ordered Zr0.5Ti0.5Pd (P4/mmm, No. 123) (-1.5% biaxial strain in the (001) plane) was studied in HSE03, where its calculated band gap equals 0.0 eV.
Within PET-OMat-S (machine-learned potential), NaBaCdSb (P4/nmm, No. 129) is found to have a ΔHf of -0.4 eV per atom.
Sr4Al2Ge2BiAs (Pm, No. 6) was studied in DFT (PBEsol), where its ΔHf equals -0.6 eV per atom.
MgNi2Te3 (P6322, No. 182) (+1.6% biaxial strain in the (0001) plane, other dimensions held) was studied in PBEsol+SOC, where its mean density of states in a window of roughly ±0.4 eV centred on EF equals 0.629 states/eV per atom, its E_strain equals 5.827 meV/atom and its direction-averaged in-plane stress σip (positive for tension) equals 2.809 GPa.
Cs2NaLaBr2Cl4 (P4/mmm) (P4/mmm order with 33% unlike pairs) was studied in HSE06+D3(BJ), where its calculated band gap equals 4.4 eV.
Within PBEsol+D3(BJ), gamma-Cu3Sn (Fm-3m, No. 225) (at 16 GPa) is found to have a calculated band gap of 0.0 eV. When Cu3Sn (Cmcm) at ambient pressure is measured, the band gap is 0 eV (metallic, no gap).
Within r2SCAN meta-GGA, Ca2LaAg2Ga7 (R-3m, No. 166) is found to have a mass density of 6.391 g/cm^3, an average nearest-neighbor distance of 2.831 angstrom, a lattice parameter along the a axis of 5.596 angstrom, a lattice parameter c of 26.53 angstrom and an average distance from the Ga site to its first coordination shell of 2.777 angstrom.
CrCo2 (Pnma, No. 62) was studied in DFT (PBEsol), where its mean density of states in a window of roughly ±0.4 eV centred on EF equals 1.068 states/eV per atom, its modulus of rigidity (Hill average) equals 159.3 GPa, its Young's modulus E in the Hill approximation equals 404.8 GPa, its VRH Poisson's ratio equals 0.271, its isotropic aggregate VP equals 7.419 km s⁻¹ and its transverse acoustic velocity vT in polycrystalline form equals 4.161 km s⁻¹.
Within HSE06 hybrid DFT, C14H14PtO16 (P-1) is found to have a calculated band gap of 3.0 eV.
Within r2SCAN meta-GGA, AgH2OCl (Pmma) (+2% biaxial strain in the (001) plane) is found to have a calculated band gap of 2.0 eV.
PtAu2Fe4 (Cmmm, No. 65) was studied in DFT (PBEsol), where its total magnetic moment per atom equals 1.6 μB/atom.
Within HSE06+D3(BJ), C8H18N2Te4 (C2/m, No. 12) (at 0.5 GPa) (remark: without LO-TO splitting) is found to have a highest optical phonon frequency at Γ of 3151 cm⁻¹.
SnAt2 (P63mc) was studied in DFT (PBEsol) (remark: doubtful: it includes the strain energy of another functional's geometry), where its ΔHf equals -0.6 eV per atom.
Within HSE06 hybrid DFT, Rb2TiClBr5 (I4mm, No. 107) is found to have a mean atomic volume of 33 Å3/atom.
Pb4Sn3S6Se (Cm, No. 8) was studied in N12, where its mean atomic volume equals 26 Å3/atom.
Pb3O4 (Pbam) (-0.5% biaxial strain in the (001) plane) was studied in HSE06 hybrid DFT, where its calculated band gap equals 2.0 eV. Experimentally, unstrained Pb3O4 (red lead, P42/mbc) has a band gap of 2.14 eV.
Within r2SCAN meta-GGA, Cu2ZnGeSe3Te (Cm, No. 8) (remark: doubtful: it includes the strain energy of another functional's geometry) is found to have a ΔHf of -0.4 eV per atom.
Within r2SCAN+SOC, Sc2Rh4Cu2B (I4/mmm, No. 139) is found to have a mean density of states in a window of roughly ±0.2 eV centred on EF of 0.255 states/eV per atom.
SrIn2CdCl6 (R3, No. 146) was studied in DFT (PBEsol), where its modulus of rigidity (Hill average) equals 5.99 GPa, its Young's modulus E in the Hill approximation equals 16.56 GPa, its elastic constant C11 equals 39.80 GPa, its elastic constant C12 equals 30.05 GPa and its elastic constant C13 equals 19.24 GPa.
C2H6N10O2 (P-1, No. 2) was studied in r2SCAN+D3(BJ), where its largest H–ligand distance in the first coordination shell equals 1.064 angstrom.
Within MACE-MPA-0 (machine-learned potential), MgZnSn2O6 (R3) is found to have a modulus of rigidity (Hill average) of 78.28 GPa, a Young's modulus E in the Hill approximation of 203.1 GPa, an elastic constant C11 of 286.5 GPa, an elastic constant C12 of 125.4 GPa, an elastic constant C13 of 107.7 GPa and an elastic constant C33 of 251.6 GPa.
Within PBEsol+D3, In2Ga2SSe5 (P-3m1) (remark: doubtful: it includes the strain energy of another functional's geometry) is found to have a ΔHf of -0.5 eV per atom.
Within PET-OMat-S (machine-learned potential), Sc2ZrAs3 (I4/mmm, No. 139) is found to have an elastic constant C44 of 37.27 GPa, a VRH Poisson's ratio of 0.261, an isotropic aggregate VP of 5.565 km s⁻¹, a transverse acoustic velocity vT in polycrystalline form of 3.163 km s⁻¹ and a θD^el of 382.3 K.
Ca2InBi5 (I4/mmm, No. 139) was studied in DFT (PBEsol), where its K0 equals 48 GPa.
CoTi2S4 (C2/m, No. 12) was studied in optB88-vdW, where its mean density of states in a window of roughly ±0.2 eV centred on EF equals 0.586 states/eV per atom.
Pb3Sn2Se2Te3 (C2/m, No. 12) was studied in HISS, where its calculated minimum direct energy gap equals 0.549 eV and its hole effective mass mh* harmonically averaged over directions equals 0.089 m_0.
Within r2SCAN meta-GGA, Ta2WSiC4 (P3m1) (+2.25% biaxial strain in the (0001) plane, other dimensions held) is found to have an average nearest-neighbor distance of 2.006 angstrom, a shortest Si–neighbor distance in the first coordination shell of 1.937 angstrom and a largest Si–ligand distance in the first coordination shell of 2.007 angstrom.
Within DFT (PBEsol), a two-dimensional (2D) nanosheet of ordered Sn0.5Si0.5SSe is found to have a lowest zone-center optical phonon frequency (negative if imaginary) of 96.70 cm⁻¹.
Within BEEF-vdW, Nb3VSe10 (Pm, No. 6) (+2% biaxial strain in the (001) plane) is found to have a mean atomic volume of 29 Å3/atom.
Within SevenNet-l3i5 (machine-learned potential), CaMg2Pt (Cmcm, No. 63) is found to have a ΔHf of -0.7 eV per atom.
ordered Mo0.5W0.5Ir2In (P4/mmm, No. 123) was studied in PET-OMat-S (machine-learned potential), where its mean atomic volume equals 16 Å3/atom.
Within MS-PBEl, Ti2Nb2WRu3 (P4mm, No. 99) (P4mm order with 17% unlike pairs) is found to have a mean density of states in a window of roughly ±0.4 eV centred on EF of 0.586 states/eV per atom.